Computed values

With SOGGA11, we obtain for Fe4NiGa2 (C2/m) an average DOS within approximately ±0.4 eV of the Fermi level of 0.618 states/eV per atom, a spin polarisation in the vicinity of the Fermi level of 11.27 % and a highest spin magnetic moment among all atomic sites of 2.111 Bohr magnetons.
With HSE06, we obtain for NiPd4Pt (P1, No. 1) a magnetic moment of 0.50 μ_B/atom.
Calculations on a substitutional Se impurity at the O site (site 6 of 6) in Ca2LaNbO6 (Pc, No. 7) (sublattice concentration 1/24) with SevenNet-l3i5 (machine-learned potential) yield a substitution energy E_sub of 3.92 eV.
Calculations on Y4HfRh5 (P4/mmm) with r2SCAN yield an atomic volume of 19.4 Å³ per atom.
Calculations on a substitutional Au impurity at the Ni site (site 1 of 2) in AlCuNi2 (I-4m2, No. 119) (sublattice concentration 1/16) with OFR2 yield an average DOS within approximately ±0.4 eV of the Fermi level of 0.680 states/eV per atom.
With HISS, we obtain for the (100) facet of Pb2S3Sn2Te (P-1, No. 2) (13.8 Å slab) (remark: doubtful: the cells may differ in a second way, such as a distortion that only some of them made, so their differences needn't come from the stated change) a calculated band gap Eg of 1.41 eV.
With PET-MAD-S 1.6 (machine-learned potential), we obtain for a neutral Sc vacancy (14-fold site) in Sc3P (Pnma) (32-atom cell, Sc-rich) a formation enthalpy of 2.40 eV.
With LDA, we obtain for a substitutional Bi impurity at the Te site (site 2 of 2) in Mo2SSe2Te (Cm, No. 8) (sublattice concentration 1/4) (remark: doubtful: it includes the strain energy of another functional's geometry) a substitution energy E_sub of 1.36 eV.
With PBEsol, we obtain for Zn substituting for Ga in Sc4Rh2Ga (R-3m) (1 in 4) an average DOS within approximately ±0.4 eV of the Fermi level of 0.683 states/eV per atom.
With r2SCAN, we obtain for the (100) facet of Mg2PtSiSr (I4mm, No. 107) (8.8 Å slab) an average DOS within approximately ±0.2 eV of the Fermi level of 0.424 states/eV per atom.
Calculations on NbO4V (C2/m, No. 12) with PBEsol+DMFT yield a maximum PM-phase persistent d-shell moment of 1.918 Bohr magnetons and an instantaneous d-shell moment (maximum over sites) of 2.134 Bohr magnetons.
Calculations on the neutral S vacancy (next to 4 Hg) in Hg3S2Se4Zn3 (P3m1, No. 156) (cell size N_atoms = 48) with HSE06 yield a calculated width of the largest electronic gap close to EF of 1.103 eV and a calculated HOMO-LUMO gap of 1.103 eV.
With OFR2, we obtain for Sn substituting for In in HfPdIn (P31m) (1 in 9) (remark: doubtful: it includes the strain energy of another functional's geometry) a substitution energy E_sub of -0.10 eV.
Calculations on a substitutional Lu impurity at the Ca site (site 1 of 2) in calcium molybdenum oxide (CaMoO4) (C2/m, No. 12) (sublattice concentration 1/4) with vdW-DF-cx yield a calculated width of the largest electronic gap close to EF of 3.635 eV and a calculated HOMO-LUMO gap of 0.000 eV. In experiments on undoped CaMoO4 (I41/a), the band gap is 3.87 eV (powder, optical band gap).
With GFN1-xTB (tight binding), we obtain for AsGa4In4N7 (Pm, No. 6) a compression modulus of 81 GPa.
With r2SCAN, we obtain for Se4Zr5 (I4/m, No. 87) an average DOS within approximately ±0.2 eV of the Fermi level of 0.628 states/eV per atom.
Calculations on a two-dimensional (2D) nanosheet of MoReS3Te (Pmn21, No. 31) (N = 2 layers) with r2SCAN+D3(BJ)-ATM (remark: doubtful: the differences between the cells may be largely numerical noise or rounding) yield an average DOS within approximately ±0.2 eV of the Fermi level of 0.593 states/eV per atom.
With r2SCAN, we obtain for a neutral C interstitial in Ga3PdSc4 (Pmm2, No. 25) (cell size N_atoms = 32) an average DOS within approximately ±0.4 eV of the Fermi level of 0.630 states/eV per atom.
With r2SCAN, we obtain for Co substituting for Ni (next to 12 Ni) in CrNi7 (Fm-3m) (1 in 28) a substitution energy E_sub of -0.20 eV.
With PBEsol, we obtain for the neutral In vacancy (9-fold site) in In5Rh (I4/mcm, No. 140) (24-atom supercell, In-rich conditions) (remark: doubtful) a formation enthalpy of 0.57 eV.
Calculations on a neutral Ti antisite on the Nb site in Nb2Ru6TaTi3 (P-3m1, No. 164) (cell size N_atoms = 36) with r2SCAN yield a mean outward relaxation of the nearest neighbours around the defect of -0.021 Å and a maximum displacement of a host atom from its unrelaxed position of 0.024 Å.
Calculations on a neutral Cu antisite on the Ir site in Al6Cu2IrRu3 (P4mm, No. 99) (cell size N_atoms = 48) with r2SCAN yield an average DOS within approximately ±0.4 eV of the Fermi level of 0.422 states/eV per atom.
Calculations on dihafnium selenide (Hf2Se) (P63/mmc, No. 194) with r2SCAN+SOC yield an average DOS within approximately ±0.2 eV of the Fermi level of 0.378 states/eV per atom.
Calculations on Mo3V (Fm-3m, No. 225) with PBEsol+DMFT yield a maximum PM-phase persistent d-shell moment of 0.069 Bohr magnetons and an instantaneous d-shell moment (maximum over sites) of 1.827 Bohr magnetons.
Calculations on the (0001) facet of Au3Cu3Ga (P63/m, No. 176) (11.2 Å slab) with BLYP yield an average DOS within approximately ±0.2 eV of the Fermi level of 0.333 states/eV per atom.
Calculations on LaMgSn (P4/nmm, No. 129) with PBEsol yield a compression modulus of 56 GPa.
With SevenNet-0 (machine-learned potential), we obtain for AlLiO6Si2 (C222, No. 21) an E_f of -2.85 eV atom⁻¹. Experimentally, AlLiO6Si2 (α spodumene, C2/c) has a formation enthalpy of -730.1 kcal/mol (298 K).
Calculations on a (110)-oriented film of CoPdTiZr (slab thickness of about 8 Å, indexed in the ordered cell, Co atoms nearest the surface replaced with Ni) with r2SCAN yield a WF of 3.80 eV.
With MACE-MPA-0 (machine-learned potential), we obtain for hafnium germanate (HfGeO4) (I41/amd, No. 141) an atomic volume of 11.9 Å³ per atom. Measurements on HfGeO4 (I41/a) find a volume of 10.34 Å³/atom (diffraction).
Calculations on As substituting for S in a sheet of YZnPS (1 in 8) with PBEsol+SOC (remark: doubtful: the moment doesn't fit the electron count, so bands are partly filled on this k-mesh) yield a net μ_spin per cell of 0.796 Bohr magnetons, a highest spin magnetic moment among all atomic sites of 0.189 Bohr magnetons and a max. abs. orbital moment on a single atom of 0.004 Bohr magnetons.
With HSE12, we obtain for SeTe2Zn3 (P63mc, No. 186) a calculated band gap Eg of 1.82 eV.
With r2SCAN, we obtain for a substitutional C impurity at the B site (next to 2 B) in B3Mo3Ni (Cmcm, No. 63) (sublattice concentration 1/18) an average DOS within approximately ±0.4 eV of the Fermi level of 0.371 states/eV per atom.